Crystal & Symmetry & System & Functional & Remark & Result & measured \\
\hline
body-centered cubic Ta & - & - & WC & - & density of states within about 0.2 eV of the Fermi energy 1.309 states/eV per atom; average Fermi velocity 6.136 10⁵ m/s & - \\
cubic BN & - & - & LDA & - & E − E(P63/mmc) -66.19 meV atom⁻¹ & - \\
10H-ZnS & - & - & GLLB-SC & - & effective mass of electrons 0.20 m_e & ZnS (hexagonal (C6v)): electron mass 0.28 m_e (single crystal) \\
B$_{2}$NP & P$\bar{6}$m2 & - & rev-vdW-DF2 & doubtful & Hill-averaged shear modulus G$_{H}$ 43.99 GPa; VRH Young's modulus 113.7 GPa; elastic constant C$_{11}$ 438.9 GPa; elastic constant C$_{12}$ 228.7 GPa; elastic constant C$_{13}$ 0.19 GPa; elastic constant C$_{33}$ 33.12 GPa & - \\
ordered Cs$_{0.5}$K$_{0.5}$I & P$\bar{3}$m1 & - & MACE-MPA-0 (machine-learned potential) & - & Hill-averaged shear modulus G$_{H}$ 5.28 GPa; VRH Young's modulus 13.39 GPa; elastic constant C$_{11}$ 14.25 GPa; elastic constant C$_{12}$ 6.03 GPa; elastic constant C$_{13}$ 6.63 GPa; elastic constant C$_{33}$ 21.50 GPa & - \\
InGaO$_{3}$ & I4/mcm & at a pressure of 12 GPa & PBE & - & lattice parameter a 5.344 angstrom; c-axis length 7.340 angstrom; mass per unit volume 7.367 g cm⁻³; nearest-neighbor distance averaged over all atoms 1.976 angstrom; minimum distance from O to its nearest neighbors 1.835 angstrom; longest center-to-vertex distance in the O coordination polyhedron 2.225 angstrom & - \\
Ga$_{2}$B$_{2}$PSb$_{3}$ & R3m & - & MACE-MPA-0 (machine-learned potential) & without LO-TO splitting & highest Γ-point phonon frequency 463 cm^-1 & - \\
cubic perovskite PbTiO$_{3}$ & - & starting from the Pm-3m structure & PBEsol & - & E − E(I4/m) 3.00 meV atom⁻¹ & - \\
cubic LaAlO3 & Pm-3m & - & PBE+D3(BJ) & - & effective mass of electrons 0.56 m_e & - \\
CsCl-type LiAg & Pm-3m & - & PBEsol & - & density of states within about 0.2 eV of the Fermi energy 0.298 states/eV per atom & - \\
Ti4CN3 & R-3m & - & PBEsol & - & lattice parameter a 2.990 angstrom; c-axis length 29.31 angstrom; mass per unit volume 5.391 g cm⁻³; nearest-neighbor distance averaged over all atoms 2.108 angstrom; minimum distance from Ti to its nearest neighbors 2.104 angstrom; longest center-to-vertex distance in the Ti coordination polyhedron 2.134 angstrom & - \\
Ba$_{3}$Au$_{2}$ & R$\bar{3}$ & +1% equibiaxial strain in (0001) & LDA & - & calculated energy band gap 0.00 eV & - \\
ScAlO3 & Cm & - & MACE-MPA-0 (machine-learned potential) & - & cell volume per atom 11.4 Å3/atom & ScAlO3 (Pnma): volume 9.30 Å³/atom (293 K, diffraction) \\
ThSbSe & P4/nmm & - & SevenNet-0 (machine-learned potential) & - & cell volume per atom 26.9 Å3/atom & - \\
6H-SiC & P6$_{3}$mc & initial structure: P63mc & WC & doubtful: it includes the strain energy of another functional's geometry & E − E(P3m1) -0.25 meV atom⁻¹ & - \\
rhombohedral Bi & R$\bar{3}$m & - & MACE-MPA-0 (machine-learned potential) & - & cell volume per atom 37.0 Å3/atom & volume 35.38 Å³/atom (diffraction) \\
InTeI & - & 2D sheet, ε$_{xx}$ = +3%, other strain components zero, x ∥ shortest lattice vector & RPBE & - & E$_{vac}$ − E$_{CBM}$ 4.24 eV & - \\
Ca$_{2}$ZrPbO$_{6}$ & Fm$\bar{3}$m & - & PBEsol & - & E$_{f}$ -2.39 eV atom⁻¹ & - \\
Al$_{3}$BN$_{4}$ & Pm & - & BLYP & - & calculated smallest direct gap 4.513 eV & - \\
Al$_{2}$TaNbSe$_{8}$ & C2/m & - & SevenNet-0 (machine-learned potential) & without LO-TO splitting & highest Γ-point phonon frequency 366 cm^-1 & - \\
CoGa & Pm$\bar{3}$m & at the lattice parameters of CoFe & r2SCAN & - & density of states within about 0.2 eV of the Fermi energy 0.457 states/eV per atom; average Fermi velocity 3.630 10⁵ m/s; spin polarisation in the vicinity of the Fermi level 58.46 %; maximum local spin moment 0.242 μB & - \\
ScVC$_{2}$ & R$\bar{3}$m & +0.75% equibiaxial strain in (0001) & LDA & - & cell volume per atom 10.1 Å3/atom & - \\
KSnP & P6$_{3}$mc & at the lattice parameters of KSnAs & GW (G0W0@PBE) & - & calculated smallest direct gap 0.758 eV & - \\
SnWO$_{5}$ & Pm & - & HSE06@PBE & - & calculated smallest direct gap 2.818 eV & - \\